First-principles data

1. delta′-Ti$_{2}$N in I4$_{1}$/amd, (001) plane strained biaxially by +1%: PBEsol mean density of states in a window of roughly ±0.2 eV centred on E$_{F}$ 0.440 states/eV per atom, E(ε) − E(0) 3.545 meV per atom, average in-plane stress (tensile positive) 4.591 GPa
2. rhombohedral In$_{2}$GaAlS$_{6}$ in R3, ordering with R3 symmetry, 62% of pairs unlike: PET-OMAD-S (machine-learned potential) formation energy from the elements -0.68 eV/atom
3. SnSiO4 in C2: PBEsol density 3.201 g/cm3, mean NN distance 1.708 angstrom, unit-cell edge length a 5.315 angstrom, cell length b 9.169 angstrom, c lattice constant 8.987 angstrom, interaxial angle β in the conventional cell 92.96 °
4. monoclinic Na$_{2}$TaNbO$_{6}$ in C2: PBE directionally averaged hole effective mass (harmonic mean) 2.442 m_e
5. orthorhombic IrNi$_{2}$Si$_{6}$ in Immm: PBEsol calculated E$_{g}$ 0.00 eV
6. tetragonal ZrGeO$_{4}$ in I$\bar{4}$m2: HSE06 calculated E$_{g}$ 4.44 eV
7. cubic MgHgZn$_{2}$ in Fm$\bar{3}$m: PET-OMat-S (machine-learned potential) single-crystal elastic constant C11 21.79 GPa, single-crystal elastic constant C12 64.83 GPa, single-crystal elastic constant C44 3.47 GPa
8. orthorhombic Pb$_{3}$HfSn$_{2}$O$_{9}$ in Cmmm: PBE calculated E$_{g}$ 2.64 eV
9. tetragonal HfZrGe$_{2}$O$_{8}$ in I$\bar{4}$, (100) plane strained biaxially by +1.5%: PBEsol c lattice constant 10.67 angstrom, density 7.135 g/cm3, mean NN distance 1.843 angstrom, minimum first-shell distance around O 1.784 angstrom, largest O–ligand distance in the first coordination shell 1.789 angstrom, ε$_{zz}$ (z normal to the (100) plane) -1.166 %
10. orthorhombic Na$_{2}$AgCuO$_{4}$ in Amm2: PBE mean atomic volume 14.7 Å3/atom
11. AlB2-type YB2 in P6/mmm: PBEsol mean atomic volume 11.8 Å3/atom [expt.: volume 12.12 Å³/atom (diffraction)]
12. cubic Mg$_{4}$Se$_{3}$S in Pm$\bar{3}$m: PBE lowest Γ-point phonon frequency excluding acoustic modes (imaginary reported as negative) 81.41 cm^-1, average electronic part of the relative permittivity 6.247, mean long-wavelength refractive index 2.499, linear birefringence (e-ray index minus o-ray index) 0.000
13. rhombohedral Sn$_{3}$Ge$_{3}$N$_{8}$ in R3: PBEsol density 6.245 g/cm3, mean NN distance 1.894 angstrom, unit-cell edge length a 10.06 angstrom, c lattice constant 6.248 angstrom, ⟨d⟩ from the Sn site to its 4 NNs 2.021 angstrom
14. FeSiAs in F-43m: PBEsol formation energy from the elements -0.16 eV/atom
15. Cu2NiAl in Fm-3m, on the lattice of Cu2NiSn: optB88-vdW mean density of states in a window of roughly ±0.2 eV centred on E$_{F}$ 0.481 states/eV per atom, average Fermi velocity 7.270 10⁵ m/s, maximum spin magnetic moment on a single atom 0.000 μ_B
16. rhombohedral K$_{2}$TaNbO$_{6}$ in R$\bar{3}$m: PBE conduction-band effective mass 0.39 m_e